Measurements on bulk RuSb2 (orthorhombic marcasite-type, Pnnm) find a smallest direct gap of 0.79 eV (single crystal, along c, infrared reflectivity). Within HSE06, marcasite-type RuSb2(010) surface (film 16.7 angstroms in thickness) (remark: doubtful: the step to a band edge, which was taken from another method's bands, may not hold here) is found to have a calculated direct gap Eg,dir of 0.748 eV.
Within MACE-MPA-0 (machine-learned potential), Fe3Co3NiPd2 (P31m) is found to have a cell volume per atom of 12.5 Å3/atom.
Experiment gives Al0.5In0.5N (alloy, wurtzite, P63mc) an optical gap of 2.56 eV (film, sputtered on sapphire, degenerate n-type 10^20-10^21 cm-3, Burstein-Moss shifted). Within HSE06@PBE, the (11-20) surface of InAlN2 (R3m) (5.0 Å film) is found to have a calculated bandgap of 1.43 eV.
Fe2CoNi(010) surface (No. 8) (film 6.3 angstroms in thickness) was studied in LDA, where its electronic DOS in a window of about ±0.2 eV centered on the Fermi energy equals 1.122 states/eV per atom, its spin polarization ratio near the Fermi energy equals -61.74 % and its largest on-site spin moment equals 2.991 Bohr magnetons.
HfTaB2(110) surface (No. 123) (film 9.3 angstroms in thickness) was studied in LDA, where its electronic DOS in a window of about ±0.2 eV centered on the Fermi energy equals 0.600 states/eV per atom.
Within GGA-PBE, YScInN3 (No. 44) is found to have a cell volume per atom of 13.1 Å3/atom.
Within PBE+D4+SOC, P substituting for Te (site 1 of 5) in a sheet of BiSb3SeTe5 (20% P) (remark: doubtful) is found to have an electron work function of 5.02 eV.
Within GGA-PBE, Mg3ZnO4 (No. 221) is found to have a frequency of the highest optical mode at Γ in the computed cell of 505.7 cm⁻¹ and an excess enthalpy over a mechanical mixture of Fm-3m ZnO and Fm-3m MgO of -3.771 meV atom⁻¹.
Within HSE06@PBE, LiAgF4 (No. 14) is found to have a calculated bandgap of 3.75 eV.
Within r²SCAN, the (010) surface of Cu2Al3 (C2/m) (13.1 Å film) is found to have an electronic DOS in a window of about ±0.2 eV centered on the Fermi energy of 0.314 states/eV per atom.
A neutral vacant Nb site (VNb) in NbSnS4 (No. 156) (24-site supercell) was studied in LDA, where its electronic DOS in a window of about ±0.4 eV centered on the Fermi energy equals 0.196 states/eV per atom.
Within MACE-MPA-0 (machine-learned potential), WTiSi2(100) surface (No. 44) (film 6.2 angstroms in thickness) is found to have a surface energy per unit area of 2.08 J m⁻².
Within LDA, PbSnSSe(11-20) surface (No. 160) (film 10.7 angstroms in thickness) is found to have an electron affinity (EA) of 4.01 eV.
A neutral vacant Hf site (VHf) in HfZrC2 (No. 166) (28-atom cell, chemical potentials of the pure elements) was studied in r2SCAN+D3(BJ)+SOC, where its E_f equals 10.08 eV.
Within LDA, VGe3 (No. 223) is found to have an electronic DOS in a window of about ±0.4 eV centered on the Fermi energy of 0.731 states/eV per atom, a spin polarization ratio near the Fermi energy of -17.34 % and a largest on-site spin moment of 1.211 Bohr magnetons.
Within GGA-PBE, Cl on the S site (ClS) (site 1 of 3) in a sheet of NbMoS3Se (8.33% Cl substitution) is found to have a thickness between the outermost atoms of 3.373 Å, an average of the 3 shortest interatomic distances from the doping site of 2.536 Å and a change in the in-plane area per atom of -0.148 %.